When a (102)-oriented ordered ZnSe0.75S0.25 surface (I-42m, no. 121) (slab: large) is calculated with the study of adsorption in HSE06+D4 (starting from r2SCAN's structures), the adsorption energy of CO by HSE06+D4 is -0.41 eV. We ran HSE06 on Mg4HgSe5 (R3m) and found that its calculated least direct gap is 1.72 eV and its calculated band gap with spin-orbit coupling is 1.60 eV. We ran r2SCAN+rVV10 on a (11-23)-oriented Mg2Ni3P surface (R-3m, no. 166) (treated as non-magnetic) and found that its surface energy is 1.78 J/m². When Gd2Te5 (Cmcm, no. 63) is calculated with r2SCAN+rVV10, the energy of formation is -1.23 eV per atom. When interstitial O in TiTaSi (Fddd) is calculated with r²SCAN, the binding energy of one added O atom is 2.93 eV, the volume that one added O atom takes up is 7.8 Å³ and the change of the cell's net moment with one O atom added is 0.00 μB. When the (100) surface of Ir8SbAs23 (Pm) is calculated with r²SCAN (remark: may be polar), the surface energy is 1.26 J/m². When Sn on Ta's site in Li5TaO5 (C2/m) is calculated with the study of a defect (r2SCAN, against HSE06's band edges, with one trapped carrier's self-interaction removed), the defect's formation energy in mid-gap, under the growth that favours it is -0.10 eV. We ran B3LYP on Y8ZrV7O32 (I-4, no. 82) and found that its volume is 12.3 Å³ per atom. When a (101)-oriented surface of ditantalum silicide (Ta2Si) (Fddd, no. 70) is calculated with r²SCAN, the surface energy is 2.66 J/m². When orthorhombic beryllium silicon nitride is calculated with HSE06, the least vertical distance from the electrons' band to the next, near its edge, in HSE06, up to 5 eV is 0.27 eV. We ran r²SCAN on BaMgO2 (P4/mmm, no. 123) and found that its density is 4.81 g/cm³, its energy above competing phases is 680 meV/atom and its cohesive energy is 4.54 eV/atom. When the dilute limit of La doping in Hf4TaN4 (I4/m, no. 87) is calculated with r²SCAN, the heat of solution of La is 1.86 eV, the heat of solution of La at saturation is 2.10 eV and the change of volume by one atom of La is 10.3 Å³. When IrTaO4 (I4_1md, no. 109) is calculated with r²SCAN, the volume is 11.3 Å³ per atom. We ran r²SCAN on MnFePd6 (P4/mmm, no. 123) and found that its calculated band gap is 0.00 eV. We ran r²SCAN on ErCu4Au (F-43m) and found that its shear modulus is 48 GPa and its Young's modulus is 129 GPa. When a (101)-oriented ScCoSi surface (Pnma, no. 62) is calculated with RPBE, the adsorption energy of N by RPBE is -0.86 eV. We ran r2SCAN+U on Mn2Ge3O8 (C2/m, no. 12) and found that its density is 5.43 g/cm³ and its energy above competing phases is 4 meV/atom. When Ba3Sc2O6 (I4/mmm) is calculated with HSE06, the calculated least direct gap is 3.45 eV and the calculated band gap with spin-orbit coupling is 3.45 eV. We ran r2SCAN+rVV10 on a (111)-oriented inverse perovskite Ca3TlN surface and found that its work function is 3.47 eV. When a (112)-oriented TaPd6Ag surface (P4/mmm, no. 123) is calculated with r²SCAN, the work function is 4.87 eV. When zinc-blende ZnSe (F-43m) is calculated with r²SCAN, the density is 5.27 g/cm³, the energy above competing phases is -527 meV/atom and the cohesive energy is 2.85 eV/atom. Experimentally, it has a density of 5.266 g/cm³ and a cohesive energy of 2.7 eV per atom (zincblende). We ran vdW-DF-cx on Ca18Ga17AlSe18S27 (P3m1) and found that its density is 3.61 g/cm³ and its energy above competing phases is 37 meV/atom. We ran r²SCAN on Li3Ir (Fm-3m) and found that its volume is 13.0 Å³ per atom. When the (102) surface of HfCuSi2 (P4/nmm) is calculated with r²SCAN, the work function is 4.50 eV. We ran HSE06 on InWO4 (Cmmm, no. 65) and found that its calculated band gap is 1.82 eV. When Zr3Te2 (I4/mmm, no. 139) is calculated with r2SCAN+rVV10, the volume is 25.6 Å³ per atom. We ran r²SCAN on Ti3VMo (P2_1/m, no. 11) (treated as non-magnetic) and found that its density is 6.07 g/cm³, its cohesive energy is 4.90 eV/atom and its states at Fermi level is 1.112 per eV per atom. When pyrochlore yttrium dititanate is calculated with HSE06, the calculated band gap is 4.52 eV. When Y2Fe14Ga3C2 (C2/m, no. 12) is calculated with r²SCAN, the volume is 13.2 Å³ per atom. We ran HSE06 on monoclinic WO3 (P21/c) and found that its calculated least direct gap is 3.16 eV. Experimentally, WO3 (P21/c) has a smallest direct gap of 3.5 eV (direct optical gap, photoelectrochemical). When aragonite calcium carbonate (Pnma, no. 62) is calculated with r²SCAN, the bulk modulus is 77 GPa. As measured, it has a bulk modulus of 65.4 GPa (aragonite, powder, 298 K, high-pressure synchrotron X-ray diffraction). When Tl5Ag3(P2S6)2 (C2/c) is calculated with r2SCAN+rVV10, the bulk modulus is 29 GPa.